Computed values

1. Ge3Si (Cm), V_Si[0] center (site 1 of 3), cell size N_atoms = 36: DFT-PBEsol (remark: doubtful) M_tot per cell 0.221 μB, maximum spin magnetic moment on a single atom 0.020 μB
2. rock-salt ScN (001) surface, thickness t = 15.8 Å: DFT-PBEsol workfunction 3.64 eV
3. Zr2PbSiO8 (I-4m2): DFT-PBE (remark: doubtful: it includes the strain energy of another functional's geometry) E_f -2.45 eV/atom
4. Fe2PtNi3 (P4/mmm): DFT-PBEsol bulk modulus B0 225 GPa
5. 3R-MoTe2, atomically thin sheet, 3-layer: DFT (LDA) (remark: doubtful) E_vac − E_CBM 4.09 eV [experiment: MoTe2 (P63/mmc): electron affinity = 4.14 eV (film, 5.6 nm, UPS valence edge combined with the Tauc gap)]
6. Ta2Nb2SiN2 (F222): DFT-PBEsol electronic DOS in a window of about ±0.4 eV centered on the Fermi energy 0.504 states/eV per atom
7. WTiSe2Te2 (P-6m2), I_Te center, 1 out of 8: optB88-vdW (remark: doubtful: it includes the strain energy of another functional's geometry) ΔE_sub -0.01 eV
8. TaMo3Se8 (Cm): r2SCAN+D3(BJ) E_f -0.79 eV/atom
9. ScS (R-3m), Ti_Sc center, +3% equibiaxial strain parallel to (111), Ti doping level 25%: DFT-PBE unit-cell parameter a 3.803 Å, unit-cell edge length c 8.600 Å, avg. dopant–NN distance (6 neighbors) 2.637 Å, per-atom volume change ΔV/V0 -1.731 %
10. rutile MoO2 (P42/mnm), neutral O interstitial, 24-atom cell, O-rich: revPBE (remark: doubtful: it includes the strain energy of another functional's geometry) E_f 0.63 eV
11. Sc2InGaO6 (Cm), neutral O vacancy (next to 2 Ga), 30-atom cell: DFT-PBE computed largest gap near EF 2.417 eV, computed energy separation between the highest filled and lowest empty states 2.417 eV
12. LaLuO3 (P3m1), Hf_Lu center, 1 out of 6: DFT-PBE (remark: doubtful) ΔE_sub 1.84 eV
13. antifluorite Na2O (111) surface, thickness t = 16.0 Å: HSE06@PBE computed lowest direct bandgap 3.052 eV
14. Zr6GaTe2 (P-62m): PET-OMat-S (machine-learned potential) E_f -0.60 eV/atom
15. Rb2Pd3Se4 (010) surface (Fddd), thickness t = 5.7 Å: DFT-PBE surface energy 0.59 J m-2
16. PdAuSn8 (C222), (010) surface, 11.6 Å film: DFT-PBEsol average distance from each atom to its closest neighbor 2.767 Å, separation of the film's two opposite outermost atomic planes 8.579 Å, shortest interatomic contact 2.725 Å
17. TiTaSi2 (Immm), (100) surface, 7.1 Å film: DFT-PBE (remark: doubtful: it includes the strain energy of another functional's geometry) surface energy 1.89 J m-2
18. SiGe (Cm), (010) surface, 5.9 Å film, hydrogen-capped: DFT-PBE E_vac − E_CBM 3.29 eV
19. Ta2W2GeSi7 (Cm), N_i[0] center, 36-atom cell, chemical potentials of the pure elements: PET-OMat-S (machine-learned potential) E_f 1.64 eV
20. Ti2SiGe (C2/m): DFT-PBEsol (remark: doubtful: it includes the strain energy of another functional's geometry) E_f -0.56 eV/atom
21. TiTaAl4 (Amm2), V_Al[0] center (site 3 of 4), 36-atom cell, chemical potentials of the pure elements: SevenNet-l3i5 (machine-learned potential) E_f 2.20 eV
22. Hg, (001) slab, ~8 Å thick, outermost Hg replaced by Zn: DFT-r2SCAN (remark: doubtful) electronic DOS in a window of about ±0.2 eV centered on the Fermi energy 0.271 states/eV per atom
23. TiRu3O8 (Cmmm), N substituting for O (site 3 of 3), 1 in 16: DFT-PBEsol ΔE_sub 1.75 eV
24. tetragonal rutile SnO2, Li_i[0] center, 24-atom host supercell, O-rich regime: DFT-PBE (remark: doubtful: it includes the strain energy of another functional's geometry) E_f -0.61 eV
25. BaSrPb2S4O16 (Pm): DFT-PBE average electron effective mass 1.17 m_0
26. Si3C (P-4m2), Si_i[0] center, cell size N_atoms = 32: DFT-PBE largest displacement of a host atom 1.075 Å
27. CoNiSi2 (001) surface (P2_1), thickness t = 13.3 Å: DFT-PBE computed band-gap energy 0.00 eV
28. IrPtSi2 (100) surface (Pmn2_1), thickness t = 7.1 Å: PET-MAD-S 1.6 (machine-learned potential) surface energy 1.92 J m-2
29. 2H delafossite CuGaO2 (11-20) surface, thickness t = 7.4 Å: DFT-PBEsol surface energy 1.09 J m-2
30. Ag, (0001) slab, ~14 Å thick, outermost Ag replaced by In: DFT-PBE electronic DOS in a window of about ±0.2 eV centered on the Fermi energy 0.330 states/eV per atom
31. Ga5NP3As (Imm2), (100) surface, 5.6 Å film: r2SCAN+D4 (remark: doubtful: the gap is so narrow that the bands may be crossed or inverted) computed lowest direct bandgap 0.406 eV
32. CoNiB (Ima2): DFT-PBEsol unit-cell parameter a 4.157 Å, cell length b 4.916 Å, unit-cell edge length c 4.921 Å, ρ_calc 8.482 g/cm^3, average distance from each atom to its closest neighbor 2.092 Å, shortest interatomic contact 2.079 Å